{"compound": "Ba2OsH6", "space_group": "Fm-3m", "method": "GLLB-SC", "calculated E_g^dir [eV]": 4.139}
{"compound": "Ti₆TaAlC₄", "space_group": "P6̄m2, #187", "method": "OFR2", "near-Fermi-level density of states (DOS, window half-width ≈ 0.4 eV) [states/eV per atom]": 0.473}
{"compound": "IrCo₅Al₆", "space_group": "C2/m, #12", "system": "Ni_Co (site 1 of 3), substitution level 1/15", "method": "DFT (r2SCAN)", "remark": "doubtful", "spin polarization near E_F [%]": 1.78, "total spin moment m_s of the cell [μB]": 1.405, "highest spin magnetic moment among all atomic sites [μB]": 0.717}
{"compound": "VMoNi₁₄", "space_group": "Imm2, #44", "method": "DFT (r2SCAN)", "calculated bandgap [eV]": 0.00}
{"compound": "GaAlNAs", "space_group": "Pmn2₁, #31", "method": "hybrid DFT (HSE06)", "near-Fermi-level density of states (DOS, window half-width ≈ 0.2 eV) [states/eV per atom]": 0.020}
{"compound": "Zr₂WTi₂C₅", "space_group": "R3̄m, #166", "system": "P_C (next to 6 Ti), substitution level 1/20", "method": "DFT (PBEsol)", "near-Fermi-level density of states (DOS, window half-width ≈ 0.4 eV) [states/eV per atom]": 0.266}
{"compound": "ordered In₀.₄Ga₀.₆P₀.₈As₀.₂ (100) surface", "space_group": "Imm2, #44", "system": "slab thickness = 8.0 Å", "method": "HISS", "calculated E_g^dir [eV]": 2.351}
{"compound": "AlGa₅P₄As₂", "space_group": "Cm, #8", "method": "DFT (r2SCAN)", "calculated bandgap [eV]": 1.63}
{"compound": "CuTeSe", "space_group": "P213", "system": "(001) surface, 12.6 Å film", "method": "DFT (r2SCAN)", "surface formation energy [J/m^2]": 0.18}
{"compound": "Mo₇WCr", "space_group": "Fmm2, #42", "method": "PET-OMat-S (machine-learned potential)", "formation enthalpy [eV atom⁻¹]": 0.03}
{"compound": "CaZn3RuO6", "space_group": "R-3c", "method": "DFT (r2SCAN)", "magnetic moment [μB/atom]": 0.18}
{"compound": "Hf3V8Mo", "space_group": "Cm", "system": "neutral Hf vacancy (next to 3 Hf, 1 Mo and 12 V), 36-atom cell", "method": "DFT (r2SCAN)", "near-Fermi-level density of states (DOS, window half-width ≈ 0.4 eV) [states/eV per atom]": 1.318}
{"compound": "Mn₄Co₃Ni (100) surface", "space_group": "I4/mmm, #139", "system": "slab thickness = 4.0 Å", "method": "r²SCAN+rVV10", "remark": "doubtful", "spin polarization near E_F [%]": -35.84}
{"compound": "Cu3InSe4", "space_group": "I-42m", "system": "(100) surface, 5.6 Å film", "method": "hybrid DFT (HSE06)", "calculated E_g^dir [eV]": 1.280}
{"compound": "InSbSe₃", "space_group": "Pnma, #62", "method": "hybrid DFT (HSE06)", "calculated bandgap [eV]": 1.51, "experiment": "band gap 0.92 eV (optical measurement)"}
{"compound": "ordered In₀.₄Al₀.₆P₀.₆Sb₀.₄", "space_group": "R3m, #160", "system": "Mg_In (next to 1 P and 3 Sb), substitution level 1/8", "method": "hybrid DFT (HSE06)", "remark": "doubtful: it includes the strain energy of another functional's geometry", "substitution energy E_sub [eV]": -0.58}
{"compound": "Cs₂Al₂P₂S", "space_group": "C2/m, #12", "method": "DFT-LDA", "calculated E_g^dir [eV]": 1.952}
{"compound": "Sr6NbO8", "space_group": "Fm-3m", "system": "neutral O vacancy (6-fold site), 30-atom cell, from the pure elements", "method": "N12", "defect formation energy [eV]": 6.51}
{"compound": "Ba2TiO4", "space_group": "P21/c", "system": "Fe substituting for Ti, 1 in 4", "method": "hybrid DFT (HSE06)", "substitution energy E_sub [eV]": 6.19}
{"compound": "NiAs-type scandium monotelluride", "system": "Nb_Sc, substitution level 1/24", "method": "DFT (r2SCAN)", "near-Fermi-level density of states (DOS, window half-width ≈ 0.4 eV) [states/eV per atom]": 0.755}
{"compound": "Hf₈C₃N₂", "space_group": "C2/m, #12", "system": "S_C (site 2 of 2), substitution level 1/6", "method": "HISS", "near-Fermi-level density of states (DOS, window half-width ≈ 0.4 eV) [states/eV per atom]": 0.354}
{"compound": "zirconium orthosilicate (ZrSiO₄)", "space_group": "I4₁/amd, #141", "system": "Be_Si, substitution level 1/8", "method": "DD-RSH-CAM", "calculated maximum bandgap in the neighbourhood of the Fermi energy [eV]": 4.413, "calculated energy gap between occupied and unoccupied states [eV]": 1.378, "total spin moment m_s of the cell [μB]": 2, "highest spin magnetic moment among all atomic sites [μB]": 0.445, "experiment": "undoped ZrSiO4 (body-centred tetragonal, I41/amd): band gap 6.5 eV (approximate experimental value)"}
{"compound": "In₅GaAs₃Sb₃", "space_group": "Pmm2, #25", "system": "Sn_In (site 5 of 5), substitution level 1/10", "method": "PET-OMat-S (machine-learned potential)", "substitution energy E_sub [eV]": 0.43}
{"compound": "In₃Te₄", "space_group": "R3̄m, #166", "system": "Mg_In (site 2 of 2), substitution level 1/12", "method": "HSE06+D3(BJ)", "remark": "doubtful", "near-Fermi-level density of states (DOS, window half-width ≈ 0.4 eV) [states/eV per atom]": 0.178}